First-principles data

Q: What does LAK give for Si₂C₃ [I4̄m2, no. 119] (uniaxial strain ∥ [001]: -1.2%)?
A: The volume is 9 Å³/atom.

Q: What does PBE give for titanium monosilicide (TiSi) [Cmmm, no. 65]?
A: The volume is 15 Å³/atom.

Task: estimate the PBEsol result for RuCo₃Si₈ [Cmmm, no. 65].
Answer: volume 13 Å³/atom

Measurements on unstrained LuBa2Cu3O6 (P4/mmm) find a volume of 14.55 Å³/atom (diffraction).
Task: estimate the PBEsol result for LuBa₂Cu₃O₆ [P4/mmm, no. 123] (ε_biax = -2% in the (110) plane).
Answer: volume 14 Å³/atom

Q: What does PBEsol give for TaMoSiN [R3m] (at 1.5 GPa)?
A: The volume is 13 Å³/atom.

Task: estimate the PBE result for RhCo [P-6m2] (+1% biaxial strain in the (0001) plane).
Answer: volume 13 Å³/atom

Task: estimate the PBEsol result for Ni₆In₂BiSb [Pmm2, no. 25] (ε_biax = +1% in the (100) plane).
Answer: volume 16 Å³/atom

Q: What does PET-OMAD-S (machine-learned potential) give for ordered Si₀.₅Ge₀.₅ [I4̄m2, no. 119]?
A: The volume is 17 Å³/atom.

Q: What does PBEsol give for ordered Ba₀.₅Sr₀.₅TiO₃ [Amm2, no. 38] (ε_biax = +2% in the (001) plane)?
A: The volume is 13 Å³/atom.

Task: estimate the MACE-MPA-0 (machine-learned potential) result for ordered Hf₀.₅Ti₀.₅S₂ [P4̄m2, no. 115].
Answer: volume 19 Å³/atom

Q: What does r²SCAN+rVV10 give for As₃N₅ [Imm2, no. 44] (ε_biax = +1.2% in the (100) plane)?
A: The volume is 11 Å³/atom.

Q: What does PET-OMat-S (machine-learned potential) give for Cu2SnP2Cl2 [Fmm2]?
A: The volume is 23 Å³/atom.

Task: estimate the PBEsol result for CoNi₃Si₈ [Pm3̄m, no. 221].
Answer: volume 13 Å³/atom

Q: What does PET-OMat-S (machine-learned potential) give for ordered Ge₀.₂₅Si₀.₇₅ [C2/m, no. 12]?
A: The volume is 21 Å³/atom.

Task: estimate the r²SCAN+rVV10 result for PbMgSSe [Pm, no. 6].
Answer: volume 25 Å³/atom

Q: What does RPBE give for Pb₂SbI [P3m1, no. 156]?
A: The volume is 45 Å³/atom.

Q: What does LDA give for ordered GeS₀.₂₅Se₀.₂₅Te₀.₅ [Pm, no. 6] (Pm-ordered, unlike-pair fraction 17%)?
A: The volume is 23 Å³/atom.

Q: What does PET-MAD-S 1.6 (machine-learned potential) give for ordered Zn₀.₅Cd₀.₅In₂Se₄ [C2, no. 5] (uniaxial strain ∥ [001]: +0.5%)?
A: The volume is 28 Å³/atom.

Task: estimate the LDA result for CaCdLi₁₀ [P6/mmm, no. 191].
Answer: volume 20 Å³/atom

Q: What does PET-OMAD-S (machine-learned potential) give for Bi₂ScAlO₆ [P4/mmm, no. 123]?
A: The volume is 12 Å³/atom.

Experiment gives SnO2 (P42/mnm) a volume of 11.91 Å³/atom (diffraction).
Task: estimate the PBE result for SnO2 [P6222].
Answer: volume 23 Å³/atom

Q: What does PBE give for dihafnium sulfide (Hf₂S) [P6₃/mmc, no. 194] (ε_biax = +0.5% in the (112̄0) plane)?
A: The volume is 20 Å³/atom.

Task: estimate the PBEsol result for ordered AlP₀.₅As₀.₅ [R3m, no. 160] (ε_biax = -2.4% in the (0001) plane).
Answer: volume 21 Å³/atom

Task: estimate the GFN1-xTB (tight binding) result for AlB₅N₆ [P6̄2m, no. 189] (remark: doubtful: it relaxed to a cell whose proportions differ from the given one's by over 8%).
Answer: volume 10 Å³/atom